DFT results

[TASK] BiNbO4 [P2/c]: theoretical minimum direct energy gap = 3.020 eV; vs measured: BiNbO4 (P-1): band gap 3.36 eV (powder, diffuse reflectance)
[DFT-PBEsol] Ag2ScAlSTe3 [P1]: theoretical minimum direct energy gap = 1.472 eV
[DFT-r2SCAN] ordered Al0.25Ga0.75N [Pmm2]: theoretical minimum direct energy gap = 2.691 eV; vs measured: Al0.25Ga0.75N (alloy, P63mc): band gap 3.95 eV (film, 106 nm, 300 K, spectroscopic ellipsometry)
[DFT-HSE06] Ba3La4O9 [R3]: theoretical minimum direct energy gap = 4.457 eV
[DD-RSH-CAM] CaPbHgO2Cl2 [Cm]: theoretical minimum direct energy gap = 4.905 eV
[HSE06+D3(BJ)] Bi7SbSe12 [Pm], on the lattice of Bi7SbS12: theoretical minimum direct energy gap = 1.290 eV
[GW (G0W0@PBEsol)] LiScHf2O6 [R3], on the lattice of LiScPb2O6: theoretical minimum direct energy gap = 6.750 eV
[HSE06+D3] CO2 [R-3c], at 1 GPa: theoretical minimum direct energy gap = 8.579 eV
[LAK] ordered GeSe0.5Te0.5 [Cm]: theoretical minimum direct energy gap = 1.041 eV
[DFT-HSE06] CdSnCl6 [R-3]: theoretical minimum direct energy gap = 3.342 eV, Hill shear modulus = 13.56 GPa, E_Hill = 34.00 GPa, single-crystal elastic constant C11 = 35.62 GPa, single-crystal elastic constant C12 = 9.55 GPa, single-crystal elastic constant C13 = 18.01 GPa
[DFT-HSE06] MgS [P42/mnm]: theoretical minimum direct energy gap = 4.516 eV
[DFT (LDA)] Cs2Au2HfSe4 [C222], on the lattice of Cs2Ag2HfSe4: theoretical minimum direct energy gap = 1.263 eV
[HISS] Li4H16As3PC4O12 [P1]: theoretical minimum direct energy gap = 7.612 eV
[HSE06@PBE] InAl5N6 [P3m1], -1% biaxial strain in the (0001) plane: theoretical minimum direct energy gap = 2.532 eV
[GFN1-xTB (tight binding)] Ge3Si4C3 [Cm], +1.5% biaxial strain in the (100) plane, other dimensions held: theoretical minimum direct energy gap = 0.256 eV
[DD-PBE0] ScSiS3 [P-31m]: theoretical minimum direct energy gap = 2.118 eV
[N12] Cs2Mg2KTlTe4 [Cm], +4.5% shear strain between [100] and [010]: theoretical minimum direct energy gap = 1.739 eV
[DFT-r2SCAN] ZrSi4C5 [R3m]: theoretical minimum direct energy gap = 0.965 eV
[MN12-SX] chalcopyrite AgInS2, -1.5% uniaxial strain along [110]: theoretical minimum direct energy gap = 1.243 eV; vs measured: unstrained AgInS2 (I-42d): band gap 1.87 eV (300 K)
[r2SCANh] Ga2Al4Sb3As3 [P3m1]: theoretical minimum direct energy gap = 1.178 eV
[LC-ωPBE] Sr2Ti2SnO8 [C2/m]: theoretical minimum direct energy gap = 10.35 eV
[DFT-HSE06] zinc-blende GaN, +1.6% uniaxial strain along [110]: theoretical minimum direct energy gap = 2.939 eV, direction-averaged hole mass m_h (harmonic mean) = 0.422 m₀, elastic strain energy = 2.623 meV per atom, axial stress under uniaxial loading (tensile positive) = 4.667 GPa; vs measured: unstrained GaN (P63mc): hole mass 0.6 m_e (density-of-states); unstrained GaN (zincblende, F-43m): band gap 3.23 eV (direct, modulated photoreflectance)
[DFT-HSE06] Sn2TiSSe5 [P3m1]: theoretical minimum direct energy gap = 1.159 eV
[B1WC] LaAlPAs [Cm]: theoretical minimum direct energy gap = 0.814 eV, median energy of optical transitions = 4.069 eV